DFT results

Calculations on FeNiO2F2 (space group Pc, #7) with r²SCAN yield a largest spin moment on one atom of 3.680 μB.

With r²SCAN, we obtain for Fe2Se3O9 (space group P63/m, #176) (remark: not the ground state) a largest spin moment on one atom of 4.116 μB.

Calculations on LiMnF4 (space group I41/amd, #141) with GGA-PBE (remark: not the ground state) yield a largest spin moment on one atom of 3.185 μB.

Calculations on LiCr4Ni3O12 (space group Im-3, #204) with PBE+U yield a largest spin moment on one atom of 2.670 μB.

Calculations on Cu4SbCo3O8 (space group R-3m, #166) with PBE+U yield a largest spin moment on one atom of 2.660 μB.

With PBE+U, we obtain for Eu2InGaO5 (space group Ima2, #46) a largest spin moment on one atom of 6.730 μB.

Calculations on chromium dibromide (CrBr2) (space group C2/m, #12) (at 3 GPa) with LDA (VWN) (remark: not the ground state) yield a largest spin moment on one atom of 3.525 μB.

Calculations on Cu6MnO4 (space group P42/nmc, #137) with PBE+U yield a largest spin moment on one atom of 4.570 μB.

With r²SCAN, we obtain for Mn2SbPO6 (space group Cmcm, #63) a largest spin moment on one atom of 4.540 μB.

With WC, we obtain for gadolinium oxyselenide (Gd2O2Se) (space group P-3m1, #164) a largest spin moment on one atom of 6.892 μB.

Calculations on Co2SnO4 (space group Imma, #74) (on the lattice of Co2RuO4) with HSE03 yield a largest spin moment on one atom of 2.576 μB. Measurements on unstrained Co2SnO4 (alloy, Fd-3m) find an ordered moment of 1.97 μB (for Co, 1.6 K, neutron powder diffraction).

Calculations on EuBaHfTiO6 (space group F-43m, #216) (-3% biaxial strain in the (001) plane, other dimensions held) with GGA-PBE yield a largest spin moment on one atom of 6.564 μB, an energy relative to the unstrained cell of 34.95 meV/atom and a mean in-plane stress, positive in tension of -14.59 GPa.